We ran PET-OMAD-S (machine-learned potential) on SrAs (P-62m) and found that its G_Hill is 22.62 GPa, its E_Hill is 57.28 GPa, its C11 is 69.78 GPa, its C12 is 29.67 GPa, its C13 is 26.88 GPa and its C33 is 61.94 GPa.
We ran PBEsol on RbYS2 (R-3m) (-1% equibiaxial strain in (0001)) and found that its G_Hill is 29.54 GPa, its E_Hill is 73.82 GPa, its C11 is 94.04 GPa, its C12 is 26.99 GPa and its C13 is 27.79 GPa.
When hexagonal niobium diboride (at 2 GPa) is calculated with PET-OMAD-S (machine-learned potential), the G_Hill is 188.2 GPa, the E_Hill is 453.8 GPa, the C11 is 533.8 GPa, the C12 is 101.9 GPa, the C13 is 177.2 GPa and the C33 is 350.4 GPa. As measured, NbB2 (P6/mmm) at ambient pressure has a Young's modulus of 637 GPa (298 K).
We ran EAM (force field) on TiMo3 (Cmmm) and found that its G_Hill is 94.23 GPa, its E_Hill is 245.8 GPa, its Poisson's ratio (Hill) is 0.304, its longitudinal wave velocity of the polycrystalline aggregate is 6.207 km/s, its speed of sound (shear waves, polycrystal) is 3.293 km/s and its Debye temperature from elastic constants is 434.5 K.
We ran PET-OMAD-S (machine-learned potential) on K2S (Fm-3m) and found that its G_Hill is 10.64 GPa, its E_Hill is 26.96 GPa, its C11 is 35.66 GPa, its C12 is 11.15 GPa, its C44 is 9.68 GPa and its Poisson's ratio (Hill) is 0.267.
We ran PBEsol on beta-beryllia ([100], [001] shear strain component = +0.75%) and found that its G_Hill is 128.1 GPa, its E_Hill is 318.3 GPa, its total energy per atom referenced to zero strain is 0.159 meV per atom, its shearing stress is 0.967 GPa and its Poisson's ratio (Hill) is 0.243. As measured, unstrained BeO (P63mc) has a Poisson's ratio of 0.252 (ceramic, 99.5% pure, density 2.86 g/cm3, acoustic microscopy pulse echo). As measured, unstrained BeO (bromellite, P63mc) has a shear modulus of 161.8 GPa (ultrasonic). As measured, unstrained BeO (hexagonal, P63mc) has a Young's modulus of 380 GPa.
When rock-salt lead(II) telluride (Fm-3m) is calculated with LDA, the G_Hill is 29.20 GPa, the E_Hill is 73.08 GPa, the C11 is 137.5 GPa, the C12 is 4.72 GPa, the C44 is 15.61 GPa and the Poisson's ratio (Hill) is 0.251. As measured, PbTe (Fm-3m) has a shear modulus of 22.6 GPa, a Young's modulus of 56.9 GPa, a C11 of 107.2 GPa (altaite, 298 K), a C12 of 7 GPa (single crystal, 300 K), a C44 of 13.44 GPa (303.2 K, measured by Houston et al.) and a Poisson's ratio of 0.26.
When palladium is calculated with PBEsol, the G_Hill is 51.29 GPa, the E_Hill is 142.1 GPa, the C11 is 243.3 GPa, the C12 is 186.1 GPa, the C44 is 75.82 GPa and the Poisson's ratio (Hill) is 0.385. When it is measured, the shear modulus is 46 GPa, the Young's modulus is 112 GPa (fcc, 298 K), the C11 is 227 GPa (cubic, single crystal, 298 K, adiabatic), the C12 is 176 GPa (cubic, single crystal), the C44 is 71.7 GPa (single crystal, 300 K, adiabatic) and the Poisson's ratio is 0.39 (polycrystal, 295 K).
We ran PBEsol on cubic perovskite CsHgF3 (Pm-3m) and found that its G_Hill is 17.66 GPa, its E_Hill is 48.14 GPa, its C11 is 97.57 GPa, its C12 is 39.10 GPa and its C44 is 12.44 GPa.
When AgCuAl (F-43m) is calculated with PET-OMat-S (machine-learned potential), the G_Hill is 5.70 GPa, the E_Hill is 16.74 GPa, the C11 is 94.02 GPa, the C12 is 82.03 GPa, the C44 is 5.52 GPa and the Poisson's ratio (Hill) is 0.468.
We ran PET-OMat-S (machine-learned potential) on AlVC2 (R-3m) and found that its G_Hill is 157.9 GPa, its E_Hill is 385.7 GPa, its C11 is 449.4 GPa, its C12 is 80.85 GPa, its C13 is 143.5 GPa and its C33 is 446.0 GPa.
When delafossite ScCuO2 (R-3m) is calculated with PET-OMAD-S (machine-learned potential), the G_Hill is 31.96 GPa, the E_Hill is 89.24 GPa, the C11 is 202.5 GPa, the C12 is 77.65 GPa, the C13 is 102.8 GPa and the C33 is 378.9 GPa.
We ran PET-OMAD-S (machine-learned potential) on AgPt (P-3m1) and found that its G_Hill is 60.36 GPa, its E_Hill is 163.0 GPa, its C11 is 310.5 GPa, its C12 is 147.2 GPa, its C13 is 114.2 GPa and its C33 is 272.0 GPa.
We ran PBEsol on CaGe2 (P-3m1) and found that its G_Hill is 28.46 GPa, its E_Hill is 72.55 GPa, its C11 is 107.3 GPa, its C12 is 43.68 GPa, its C13 is 32.76 GPa and its C33 is 66.80 GPa.
We ran PBE on carobbiite (potassium fluoride) and found that its G_Hill is 16.72 GPa, its E_Hill is 42.13 GPa, its C11 is 59.37 GPa, its C12 is 14.14 GPa, its C44 is 13.64 GPa and its frequency of the highest optical mode at Γ in the computed cell is 193.2 cm^-1. In experiments on it, the shear modulus is 16 GPa, the Young's modulus is 41 GPa, the C11 is 65.6 GPa (single crystal, 300 K), the C12 is 14.6 GPa (single crystal, 300 K) and the C44 is 12.5 GPa (single crystal, 300 K).
We ran PBEsol on sphalerite-type cadmium selenide (+1.6% equibiaxial strain in (001)) and found that its G_Hill is 15.49 GPa, its E_Hill is 42.12 GPa, its total energy per atom referenced to zero strain is 1.818 meV per atom, its mean in-plane stress σ_∥ (positive = tensile) is 0.686 GPa and its Poisson's ratio (Hill) is 0.360. When CdSe (F-43m) is measured, the Young's modulus is 53 GPa (film, on GaSb (211)B substrate, nanoindentation). When unstrained CdSe (P63mc) is measured, the shear modulus is 15.3 GPa and the Poisson's ratio is 0.38 (polycrystal, 295 K, from pulse-echo speeds of sound).
When SnHfO4 (Cmmm) is calculated with PBEsol, the G_Hill is 96.12 GPa, the E_Hill is 249.7 GPa, the Poisson's ratio (Hill) is 0.299, the longitudinal wave velocity of the polycrystalline aggregate is 6.437 km/s and the speed of sound (shear waves, polycrystal) is 3.448 km/s.
When B1 lead(II) selenide is calculated with PBEsol, the G_Hill is 30.47 GPa, the E_Hill is 76.95 GPa, the C11 is 139.1 GPa, the C12 is 11.55 GPa and the C44 is 17.65 GPa. Measurements on it find a shear modulus of 25.3 GPa (300 K, from measured sound speeds, ultrasonic pulse-echo), a Young's modulus of 66.9 GPa (clausthalite), a C11 of 124 GPa (300 K), a C12 of 19.8 GPa (rock salt, 195.8 K) and a C44 of 15.91 GPa (298 K).
When TaTiGe2Si2 (F222) is calculated with PET-MAD-S 1.6 (machine-learned potential), the G_Hill is 106.6 GPa, the E_Hill is 255.4 GPa, the Poisson's ratio (Hill) is 0.198, the longitudinal wave velocity of the polycrystalline aggregate is 5.971 km/s, the speed of sound (shear waves, polycrystal) is 3.663 km/s and the Debye temperature from elastic constants is 488.2 K.
We ran SevenNet-0 (machine-learned potential) on ScYN2 (P4/nmm) and found that its G_Hill is 100.9 GPa, its E_Hill is 255.2 GPa, its C11 is 315.8 GPa, its C12 is 118.7 GPa, its C13 is 108.9 GPa and its C33 is 322.7 GPa.
When VW3N4 (P-6m2) is calculated with PET-OMAD-S (machine-learned potential), the G_Hill is 151.8 GPa, the E_Hill is 398.1 GPa, the C11 is 564.4 GPa, the C12 is 201.8 GPa, the C13 is 254.0 GPa and the C33 is 625.5 GPa.
When barium hexafluorotitanate (R-3m) is calculated with r²SCAN, the G_Hill is 27.58 GPa, the E_Hill is 71.62 GPa, the C11 is 107.4 GPa, the C12 is 44.01 GPa and the C13 is 27.29 GPa.
We ran PET-OMat-S (machine-learned potential) on Hf2ZrCN2 (P3m1) and found that its G_Hill is 151.5 GPa, its E_Hill is 372.8 GPa, its C11 is 431.4 GPa, its C12 is 126.7 GPa, its C13 is 140.0 GPa and its C33 is 398.9 GPa.
We ran PBE on cubic aluminium phosphide and found that its G_Hill is 47.23 GPa, its E_Hill is 119.0 GPa, its C11 is 125.7 GPa, its C12 is 60.96 GPa, its C44 is 60.82 GPa and its frequency of the highest optical mode at Γ in the computed cell is 427.0 cm^-1.